compound	symmetry	system	functional	remark	result	measured
Nb₃MnSi₂Sn₂	#187	-	HSEsol	-	magnetic moment 0.31 μB per atom	-
KVBr6	F-43m	-	PET-OMat-S (machine-learned potential)	-	ΔEf -1.07 eV/atom	-
hexagonal dipalladium silicide	-	biaxial ε∥ = -1%, (101̄0) plane	HISS	-	volume 13.8 Å³ per atom	unstrained Pd2Si (P-62m): volume 13.94 Å³/atom (diffraction)
GaPdSc	#189	-	PET-OMat-S (machine-learned potential)	-	ΔEf -0.87 eV/atom	-
Ge2SSeTe2	P2	on the lattice of Sn2SSeTe2	hybrid DFT (HSE06)	-	theoretical lowest direct bandgap 1.142 eV; median photon energy of the optical transitions 2.501 eV	-
nitrosyl fluoride	#19	-	DFT (LDA)	-	volume 12.7 Å³ per atom	-
HgAg₂Pd₄	#71	-	r2SCAN-L	-	theoretical electronic band gap 0.00 eV	-
AlScGa₄Y₂N₈	#38	ε_[001] = -3%, uniaxial	hybrid DFT (HSE06)	-	energy at which optical absorption first reaches 10 per micrometre 4.232 eV; reflectivity at 589 nm 16.77 %; index of refraction n for 589 nm light 2.387; extinction coefficient k at 589 nm 0.000; index of refraction n for 193 nm light 2.781; extinction coefficient k at 193 nm 1.560	-
Ga4SbAs3	Cmc21	-	evGW@r2SCAN	-	theoretical electronic band gap 1.05 eV	GaAs0.75Sb0.25 (alloy, F-43m): band gap 1.08 eV (film, 300 K, photoemission)
Cu₂BeGeO₄	#82	-	SevenNet-0 (machine-learned potential)	-	volume 10.6 Å³ per atom	-
Hf8Ru3Pd	P4/mmm	-	DFT (r2SCAN)	doubtful	elastic constant C12 80.60 GPa	-
InCoFe	#107	-	DFT (PBEsol)	without LO-TO splitting	highest Γ-point phonon frequency 259 1/cm	-
IrNb₉	#12	-	DFT (PBEsol)	-	ΔEf -0.18 eV/atom	-
ScAg3As2O8	C2/m	-	DFT (r2SCAN)	doubtful	hole effective mass (harmonic mean over directions) 3.546 mₑ	-
BT2	#62	biaxial ε∥ = -0.75%, (100) plane	DFT (PBEsol)	-	electron effective mass 1.74 mₑ	-
MgNdPO	#166	-	MACE-MPA-0 (machine-learned potential)	-	ΔEf -2.03 eV/atom	-
AlY₄As₅	#87	-	PET-OMAD-S (machine-learned potential)	-	volume 22.9 Å³ per atom	-
Ag₂Cs₄AsSb	#38	-	hybrid DFT (HSE06)	-	theoretical electronic band gap 1.63 eV	-
CoNbHfGe₂	#12	biaxial ε∥ = +1%, (001) plane	DFT (r2SCAN)	-	volume 15.8 Å³ per atom	-
A15 Mo3Si	Pm-3n	-	revTPSS	doubtful	electronic density of states near the Fermi level (within about 0.2 eV) 0.490 states/eV per atom	-
carbon diselenide	#167	under 1 GPa	optB86b-vdW	-	theoretical lowest direct bandgap 2.177 eV	-
W₂ZrMoC₄	#10	-	DFT (PBEsol)	-	incompressibility 340 GPa	-
Ta₂ZrSe₄Te₂	#156	-	hybrid DFT (HSE06)	doubtful: it includes the strain energy of another functional's geometry	ΔEf -0.90 eV/atom	-
CoTi₅Si₂	#115	-	PET-OMat-S (machine-learned potential)	-	ΔEf -0.49 eV/atom	-